Computed values

formula	symmetry	system	functional	remark	result	experiment
MoWP2Br2	P-6m2	-	LDA (VWN)	-	DOS within ~0.2 eV of EF 0.892 states/eV per atom	-
Ga4Se3Te3	P2/m	-	LDA	-	DOS within ~0.2 eV of EF 0.312 states/eV per atom	-
ordered Ta0.5Nb0.5C	R-3m	[0001] axis strained uniaxially by +1.5%	r2SCAN	-	DOS within ~0.2 eV of EF 0.329 states/eV per atom; average band velocity magnitude at EF 7.673 10⁵ m/s; strain energy 3.573 meV atom⁻¹; longitudinal stress in uniaxial tension (+) or compression (−) 6.889 GPa	-
rhodium monotelluride	P6_3/mmc	-	PBEsol	-	DOS within ~0.2 eV of EF 0.611 states/eV per atom; G_VRH 39.52 GPa; Young's modulus (Voigt–Reuss–Hill average) 108.7 GPa; C11 195.9 GPa; C12 127.1 GPa; C13 106.5 GPa	-
LaPtSn	F-43m	-	SCAN	-	DOS within ~0.2 eV of EF 1.872 states/eV per atom; average band velocity magnitude at EF 1.677 10⁵ m/s	-
L21 Ni2MnSn	-	-	PBE	-	DOS within ~0.2 eV of EF 0.648 states/eV per atom; average band velocity magnitude at EF 4.501 10⁵ m/s; spin polarization near the Fermi level -26.23 %; largest local magnetic moment (spin contribution) 3.583 Bohr magnetons; ħω_p (directional average) 5.673 eV; ρ × λ (directional average) 9.187 10⁻¹⁶ Ω m²	-
PdNi3Ge4	Pm	[010] axis strained uniaxially by +2%	PBE	-	DOS within ~0.2 eV of EF 0.338 states/eV per atom; strain energy 1.663 meV atom⁻¹; longitudinal stress in uniaxial tension (+) or compression (−) 1.822 GPa	-
NiAuSi4	P4/mmm	pressure: 3 GPa	r2SCAN	doubtful	DOS within ~0.2 eV of EF 0.343 states/eV per atom	-
Mn2Fe3Ni5	P2/m	-3% (001) biaxial strain	PBE	-	DOS within ~0.2 eV of EF 1.075 states/eV per atom; spin polarization near the Fermi level 8.18 %; largest local magnetic moment (spin contribution) 2.648 Bohr magnetons; mean in-plane stress (negative in compression) -3.552 GPa	-
CeNi2SiGe	I4mm	+1.12% shear, axes [001] and [110]	PBE	doubtful	DOS within ~0.2 eV of EF 1.362 states/eV per atom	-
NiAg2Cu4	I4mm	-	r2SCAN	-	DOS within ~0.2 eV of EF 0.336 states/eV per atom	-
VSiCSn	Pmm2	-	LDA	not the ground state; doubtful	DOS within ~0.2 eV of EF 0.803 states/eV per atom; average band velocity magnitude at EF 2.259 10⁵ m/s	-
Sn2P	I41/amd	+0.75% biaxial strain in the (001) plane	RPBE	-	DOS within ~0.2 eV of EF 0.379 states/eV per atom	-
Pd2GeSi	P21	+1.5% biaxial strain in the (100) plane	PBE	-	DOS within ~0.2 eV of EF 0.282 states/eV per atom	-
CoPd	Pmmn	-	PBEsol	-	DOS within ~0.2 eV of EF 1.110 states/eV per atom; spin polarization near the Fermi level -75.67 %; largest local magnetic moment (spin contribution) 1.839 Bohr magnetons	Co0.5Pd0.5 (alloy, Fm-3m): ordered moment = 1.97 μB (for Co, magnetic diffuse neutron scattering)
TlFeO3	R-3c	ferromagnetic configuration	PBE	-	DOS within ~0.2 eV of EF 0.489 states/eV per atom; spin polarization near the Fermi level -49.77 %; largest local magnetic moment (spin contribution) 2.811 Bohr magnetons	-